monoclinic Ga$_{2}$AlAs$_{2}$Sb (space group Cm, No. 8), +0.75% shear strain between [001] and [010]; GGA-PBE; strain energy per atom: 0.144 meV per atom; shearing stress: 0.243 GPa
rhombohedral SnPbSi$_{6}$ (space group R3m, No. 160), on the lattice of SnGeSi6; GFN1-xTB (tight binding) (remark: without LO-TO splitting); highest-frequency Γ mode without LO–TO splitting: 470 1/cm
orthorhombic AgNO$_{2}$ (space group Imm2, No. 44), +2.4% uniaxial strain along [100]; LDA; cell volume per atom: 12.3 Å3/atom; vs experimental value: unstrained AgNO2 (Imm2): volume = 14.10 Å³/atom (diffraction)
orthorhombic TaNb$_{2}$C$_{3}$ (space group Immm, No. 71), -2.25% uniaxial strain along [001]; PW91; computed energy gap: 0.00 eV